DFT results

LDA gives the (011) surface of MnP-type IrSi in Pnma a work function of 4.99 eV. In the lab, IrSi (Pnma) shows a work function of 5.08 eV (photoemission in UHV). r²SCAN predicts that the (311) surface of Pd3CuGa in Cmmm has a work function of 4.67 eV. GGA-PBEsol predicts that the (012) surface of Hf4BN2 in Cmcm has a work function of 4.22 eV. r2SCAN+rVV10 gives the (112) surface plane of niobium rhodium germanide NbRhGe in Pnma, no. 62 a work function of 4.70 eV.